Ti2RuAl (P4/mmm) was studied in PW91, where its computed bandgap energy equals 0.00 eV.
Within GGA-PBEsol, V3Al (Pm-3n) (remark: doubtful: the cell is unstable against strain in DFT) is found to have an elastic constant C11 of -233.6 GPa, an elastic constant C12 of 378.1 GPa and an elastic constant C44 of -208.4 GPa.
Cd3F2Br4 (I4/mmm) (+1.6% equibiaxial strain in (001)) was studied in HSE06@PBE, where its computed bandgap energy equals 2.89 eV.
Measurements on CsPbBr3 (Pnma) find a hole mass of 0.24 m_e (single crystal, angle-resolved photoelectron spectroscopy). cubic CsPbBr3 (Pm-3m) was studied in PW91, where its direction-averaged hole mass m_h (harmonic mean) equals 0.182 m₀.
Measurements on unstrained CoAl2O4 (spinel, Fd-3m) find an ordered moment of 1.9 μB (for Co, collinear, along [001]). CoAl2O4 (Fd-3m) (on the lattice of CoFe2O4) was studied in WC, where its largest local magnetic moment (spin contribution) equals 2.551 μ_B.
Within MACE-MPA-0 (machine-learned potential), InGaAsSb (Pmm2) is found to have a V/N of 29.8 Å³/atom.
Measurements on unstrained NaF (Fm-3m) find a volume of 12.44 Å³/atom (303 K, diffraction). Within GGA-PBE, rock-salt sodium fluoride (Fm-3m) (+1% equibiaxial strain in (001)) is found to have a V/N of 13.3 Å³/atom.
Within GGA-PBEsol, Fe5Co2Pd2Ni (Amm2) is found to have a V/N of 11.9 Å³/atom.
cubic caesium antimonide (uniaxially strained by +2.4% along [110]) was studied in RPBE, where its electron band mass equals 0.21 m₀.
Si4GeC3 (P-43m) (-2% equibiaxial strain in (110)) was studied in GGA-PBE, where its V/N equals 12.6 Å³/atom.
A sheet of ZrSnS2Se2 (+1.5% biaxial strain in its plane) was studied in GGA-PBE, where its elastic strain energy equals 3.822 meV/atom and its mean in-plane stress (σ_xx + σ_yy)/2 (negative in compression) equals 0.980 N/m.
Within GGA-PBEsol, Sc2In3GaN6 (Cm) (+2.4% equibiaxial strain in (001)) is found to have an electron band mass of 0.16 m₀.